Simulation summary

Experiment gives GaAs (F-43m) a band gap of 1.42 eV (zincblende, 300 K, spectroscopic ellipsometry). At the HSE06@PBE level, zinc-blende GaAs in F-43m shows a calculated bandgap energy of 1.22 eV.
According to PBE+D3(BJ), a nanosheet of GeScSbSe<sub>4</sub> (two layers, turned 180°, Se over Se) (remark: doubtful: the gap is so narrow that the bands may be crossed or inverted) has a calculated bandgap energy of 0.03 eV.
At the r2SCAN+rVV10 level, TiAlW4 in Cmmm (1 + 1 superlattice) shows a calculated bandgap energy of 0.00 eV.
According to PW91, orthorhombic InGa<sub>2</sub>N<sub>2</sub>Sb in Imm2 has a calculated bandgap energy of 0.00 eV.
At the PBEsol level, rhombohedral BaSrZnMoO<sub>6</sub> in R-3m (2 + 2 superlattice) shows a calculated bandgap energy of 2.07 eV.
Measurements on BaZrO3 (Pm-3m) find a band gap of 4.8 eV (cubic perovskite, powder, UV-visible spectroscopy). According to r2SCAN, cubic barium zirconate has a calculated bandgap energy of 3.73 eV.
At the PBE+D3 level, a nanosheet of BiSbSTe<sub>2</sub> (two layers, turned 180°, Te over Te) shows a calculated bandgap energy of 0.64 eV.
At the HSE06@PBE level, orthorhombic ZrSnHf<sub>2</sub>O<sub>8</sub> in Cmmm (1 + 1 superlattice) shows a calculated bandgap energy of 4.52 eV.
According to PBE0@PBE, a sheet of InGaSe2 has a calculated bandgap energy of 3.05 eV.
According to WC, a nanosheet of BiSbSeTe<sub>2</sub> (two layers, parallel, Te over Se) has a calculated bandgap energy of 0.39 eV.
Experimentally, WMoSe2S2 (alloy, P63/mmc) has an optical gap of 1.74 eV (nanostructure, UV-Vis absorbance). At the GW (G0W0@PBE) level, hexagonal WMoSe<sub>2</sub>S<sub>2</sub> in P-6m2 (2 + 2 superlattice) (remark: doubtful) shows a calculated bandgap energy of 1.23 eV.
According to PBE, orthorhombic GaAlAsP in Pmm2 (3 + 3 superlattice) has a calculated bandgap energy of 1.39 eV.
According to HSE06, a sheet of In2TeSe (two layers, parallel, Se over a hollow) has a calculated bandgap energy of 1.45 eV.
At the r2SCAN level, tetragonal AlInB<sub>4</sub>P<sub>4</sub>As<sub>2</sub> in P-4m2 (1 + 1 superlattice) shows a calculated bandgap energy of 0.39 eV.
At the PBE0@PBE level, Cs2CdPbF6 in R-3m (2 + 2 superlattice) shows a calculated bandgap energy of 5.22 eV.
According to HSEsol, ScAlIn2N4 in P2/c (2 + 2 superlattice) has a calculated bandgap energy of 2.80 eV.
At the SCAN level, MoNi3 in Pmmn shows a calculated bandgap energy of 0.00 eV.
According to PBE0@PBE, orthorhombic MgCdHgTe<sub>3</sub> in Imm2 has a calculated bandgap energy of 1.94 eV.
According to HSE06@PBE, monoclinic MgZnSn<sub>2</sub>Se<sub>4</sub> in Pm (1 + 1 superlattice) has a calculated bandgap energy of 0.99 eV.
Experimentally, GaAs0.5P0.5 (alloy, F-43m) has a band gap of 2.0 eV (300 K). At the GW (G0W0@PBE) level, tetragonal ordered GaAs<sub>0.5</sub>P<sub>0.5</sub> in P-4m2 (2 + 2 superlattice) shows a calculated bandgap energy of 1.54 eV.
According to HSE06@PBE, tetragonal ordered AlP<sub>0.5</sub>As<sub>0.5</sub> in P-4m2 has a calculated bandgap energy of 1.91 eV.
At the PBE+D2 level, a nanosheet of NbS<sub>2</sub> (niobium disulfide) (two layers, turned 180°, S over Nb) shows a calculated bandgap energy of 0.00 eV.
As measured, CsSnI2Br (phase not stated) has an optical gap of 1.37 eV (Tauc plot). At the r2SCAN level, CsSnI<sub>2</sub>Br perovskite in P4/mmm shows a calculated bandgap energy of 0.48 eV.
At the HSEsol level, a nanosheet of CdF<sub>2</sub> (cadmium fluoride) (two layers, turned 180°, F over F) shows a calculated bandgap energy of 5.60 eV.
According to LDA, Al2InGaP2As2 in R3m (2 + 2 superlattice) has a calculated bandgap energy of 0.70 eV.
According to PBEsol, a nanosheet of GeC (germanium carbide) has a calculated bandgap energy of 2.05 eV.
Experiment gives La2O3 (P-3m1) a band gap of 5.4 eV. At the HSE06@PBE level, A-type lanthanum oxide shows a calculated bandgap energy of 5.72 eV.
At the PBE0@PBE level, SbAsS2I2 in P21/m (4 + 4 superlattice) shows a calculated bandgap energy of 2.82 eV.
According to PBE+D3(BJ), a nanosheet of TiSSe (two layers, turned 180°, Se over S) has a calculated bandgap energy of 0.00 eV.
According to PBEsol, MnFe3Ni3Co in Pmm2 (2 + 2 superlattice) has a calculated bandgap energy of 0.00 eV.
According to PBEsol, monoclinic ordered Mo<sub>0.5</sub>W<sub>0.5</sub>O<sub>3</sub> in P2<sub>1</sub>/m (2 + 2 superlattice) (remark: doubtful: the gap is so narrow that the bands may be crossed or inverted) has a calculated bandgap energy of 0.14 eV.
At the LDA level, monoclinic ZrSnS<sub>2</sub>Se<sub>2</sub> in C2 (1 + 1 superlattice) shows a calculated bandgap energy of 0.90 eV.